DFT results

formula; space group; case; experiment; theory; remark; result
TlLiGeF6; P312, No. 149; -; -; r2SCAN+rVV10; -; ΔH_f -2.71 eV/atom
MoHf2Zr; P4/mmm, No. 123; -; -; DFT-PBEsol; -; "elastic stiffness constant C13 94.72 GPa; elastic stiffness constant C33 150.8 GPa; elastic stiffness constant C44 30.48 GPa; free-carrier plasma energy averaged over all directions 5.625 eV; free-carrier plasma energy in the ab plane 6.141 eV; Drude ħω_p (c-axis component) 4.417 eV"
In2AlGa2N5; R3m, No. 160; -; -; DFT-PBEsol; -; conduction-band effective mass 0.09 mₑ
In4S4TeSe; Imm2, No. 44; +3% shear deformation between [010] and [001]; -; DFT-PBEsol; -; "strain energy per atom 1.051 meV atom⁻¹; tangential stress 0.365 GPa"
PtTa; P4/nmm, No. 129; -; -; DFT-HSE06; -; cell volume per atom 16.6 Å³/atom
GaCu2Pd; P4/mmm, No. 123; -; -; DFT-r2SCAN; -; cell volume per atom 13.0 Å³/atom
VNbZrN3; Cm, No. 8; at the lattice parameters of TaNbVN3; -; DFT-r2SCAN; -; "average nearest-neighbor distance ⟨d_NN⟩ 2.109 angstrom; ⟨d_NN⟩ (Zr site, 6-fold coordination) 2.213 angstrom"
MoInO4; Cmmm; -; -; DFT-r2SCAN; -; ΔH_f -1.96 eV/atom
hexagonal perovskite Ta4Ba5O15; -; uniaxial [1-100] strain of +1.6%, laterally clamped; unstrained Ta4Ba5O15 (P-3m1): band gap = 3.98 eV (powder, UV-vis diffuse reflectance); DFT-HSE06; -; theoretical band gap 4.62 eV
Al2ZnMo; I-4m2, No. 119; -; -; optPBE-vdW; without LO-TO splitting; highest optical phonon frequency at Γ 342 1/cm
ZnNi2Sc3; P4/mmm, No. 123; -; -; DFT-PBEsol; -; incompressibility 104 GPa
Mn2CoGe; F-43m; +1.5% uniaxial strain along [001], other dimensions held; -; DFT-r2SCAN; -; lowest Γ-point phonon frequency excluding acoustic modes (imaginary reported as negative) 146.7 1/cm
TiHfSi; Fmmm, No. 69; -; -; PET-OMat-S (machine-learned potential); -; cell volume per atom 17.3 Å³/atom
AlCdSiN3; P2_1, No. 4; (100) biaxial strain, ε = +3%; -; DFT-r2SCAN; -; cell volume per atom 11.8 Å³/atom
AgYTe2; P2/m, No. 10; -; -; rMS-RPBEl; -; conduction-band effective mass 0.35 mₑ
YCdRbBr5Cl; P1, No. 1; uniaxial strain ε = +1% along [001]; -; MACE-MPA-0 (machine-learned potential); -; "strain energy per atom 0.104 meV atom⁻¹; uniaxial tensile stress (negative in compression) 0.086 GPa"